First-principles data

Q: What does BLYP give for Au2CuIn3Sn6 (P3m1) (+0.8% biaxial strain in the (0001) plane)?
A: The electronic DOS in a window of about ±0.4 eV centered on the Fermi energy is 0.444 states/eV per atom.

Task: estimate the DFT (r2SCAN) result for hexagonal La₂Ni₄Zn₃Ge₃ (P6/mmm, No. 191) ((0001) biaxial strain, ε = +2.4%).
Answer: electronic DOS in a window of about ±0.4 eV centered on the Fermi energy 0.550 states/eV per atom

Task: estimate the DFT-PBE result for tetragonal Fe₂PtPd (P4/mmm, No. 123) (spin-polarized, FM).
Answer: electronic DOS in a window of about ±0.4 eV centered on the Fermi energy 0.751 states/eV per atom, spin polarization near the Fermi level -52.08 % and maximum atom-resolved spin moment 2.939 Bohr magnetons

Task: estimate the PW91 result for MnPd2Sb (P4/mmm) (spins ferromagnetic).
Answer: electronic DOS in a window of about ±0.4 eV centered on the Fermi energy 0.654 states/eV per atom, spin polarization near the Fermi level -10.74 % and maximum atom-resolved spin moment 3.975 Bohr magnetons
Measurements on MnPd2Sb (Fm-3m) find an ordered moment of 4.4 μB (for Mn, magnetic and neutron diffraction study).

Task: estimate the optB88-vdW result for trigonal SnZr₂WS₈ (P3m1, No. 156).
Answer: electronic DOS in a window of about ±0.4 eV centered on the Fermi energy 0.228 states/eV per atom

Q: What does PBE+D3(BJ) give for hexagonal W₂MoReS₈ (P6̄m2, No. 187) ((0001) biaxial strain, ε = -2%)?
A: The electronic DOS in a window of about ±0.4 eV centered on the Fermi energy is 0.226 states/eV per atom, the E_strained − E_unstrained is 9.486 meV/atom and the average of the two in-plane principal stresses (tension taken as positive) is -4.703 GPa.

Q: What does DFT-PBE give for trigonal ZrTiVN₃ (P3̄m1, No. 164) (P3̄m1 ordering, 0% unlike pairs)?
A: The electronic DOS in a window of about ±0.4 eV centered on the Fermi energy is 0.548 states/eV per atom and the relative energy E_rel (reference: P3m1 ordering) is 1.024 meV/atom.

Task: estimate the DFT-PBE result for TiCo2 (P63/mmc).
Answer: electronic DOS in a window of about ±0.4 eV centered on the Fermi energy 1.429 states/eV per atom, spin polarization near the Fermi level -17.51 % and maximum atom-resolved spin moment 0.747 Bohr magnetons